Within r2SCAN+U, K2PuBr4Cl2 in C2/m, No. 12 is found to have a volume of 34.1 Å³ per atom.
Within r2SCAN+U+rVV10, SrIn2TiF8 in P2/m, No. 10 is found to have a volume of 16.8 Å³ per atom.
Within r2SCAN+rVV10, K2TlScBr6 in R3, No. 146 is found to have a volume of 35.3 Å³ per atom.
In experiments on MgH2 (P42/mnm), the volume is 10.27 Å³/atom (diffraction). Within r²SCAN, MgH2 in Pbca, No. 61 is found to have a volume of 8.9 Å³ per atom.